Simulation summary

Q: What does r²SCAN+rVV10 give for Ge2Ga2Te5 (P-3m1)?
A: The E_f is -0.13 eV/atom.

Task: estimate the r²SCAN-L result for Cs5AuCl4 (C2/m) (remark: doubtful: it includes the strain energy of another functional's geometry).
Answer: E_f -1.80 eV/atom

Task: estimate the rev-vdW-DF2 result for 1T-HfSe2 (P-3m1) (-1.5% uniaxial strain along [0001]) (remark: doubtful: the gap is so narrow that the bands may be inverted).
Answer: effective mass of electrons 0.42 m_0

Q: What does HSE06 hybrid DFT give for CuGaSTe (Cc)?
A: The theoretical direct band gap is 1.645 eV, the orientationally averaged effective hole mass (harmonic average) is 0.318 m_0, the modulus of rigidity (Hill average) is 31.49 GPa, the VRH Young's modulus is 80.94 GPa, the ν (Hill average) is 0.285 and the aggregate compressional wave velocity VP is 4.447 km/s.

Task: estimate the DFT (PBEsol) result for TaPd7 (C2/m).
Answer: E_f -0.33 eV/atom

Measurements on C2H6O6 (P21/c) find a volume of 9.11 Å³/atom (295 K, diffraction).
Task: estimate the optPBE-vdW result for C2H6O6 (P21/c) (remark: doubtful: it relaxed to a cell whose proportions differ from the given one's by over 8%).
Answer: volume 8.8 Å^3/atom

Task: estimate the HSE06 hybrid DFT result for ScNbO4 (Cmmm) (+0.8% uniaxial strain along [100]).
Answer: effective mass of electrons 0.84 m_0

Experiment gives C2H6Zn (P21/c) at ambient pressure a volume of 10.61 Å³/atom (150 K, diffraction).
Q: What does r²SCAN+D3(BJ) give for C2H6Zn (P21/c) (at 1 GPa)?
A: The volume is 8.5 Å^3/atom.

Task: estimate the DFT (PBEsol) result for SrZrTeO6 (P312) (remark: without LO-TO splitting).
Answer: ω_max(Γ) 668 cm⁻¹

Q: What does HISS give for Gd4BiSbN4 (P4/mmm) (on the lattice of Gd4BiSbO4)?
A: The net magnetic moment μ is 2.47 Bohr magnetons per atom.

Task: estimate the DFT-LDA result for CaTiS3 (Pm-3m).
Answer: lowest optical-branch frequency at the BZ center (negative for an imaginary mode) -95.18 cm⁻¹

Q: What does MACE-MPA-0 (machine-learned potential) give for PtCo2Ge4 (R-3m)?
A: The bulk modulus B0 is 148 GPa.

Task: estimate the BEEF-vdW result for TaTi2Se6 (C2/m) (-2.4% biaxial strain in the (001) plane).
Answer: density of electronic states g(E) within roughly 0.2 eV on either side of the Fermi level 0.466 states/eV per atom, energy difference ΔE with respect to the unstrained lattice 5.007 meV per atom and average of the two in-plane principal stresses (tension taken as positive) -1.306 GPa

Task: estimate the DFT (PBEsol) result for tetragonal BaCu2S2 (+5.4% shear strain between [001] and [100]).
Answer: average nearest-neighbor distance ⟨dNN⟩ 2.503 Å, d_min(Cu–first shell) 2.342 Å and distance from Cu to its farthest first-shell neighbor 2.382 Å

Task: estimate the DFT (PBEsol) result for ZnHfO3 (R-3) (on the lattice of ZnTiO3).
Answer: bulk modulus B0 279 GPa

Task: estimate the PET-MAD-S 1.6 (machine-learned potential) result for Au2CdGeS4 (I-42m).
Answer: E_f -0.28 eV/atom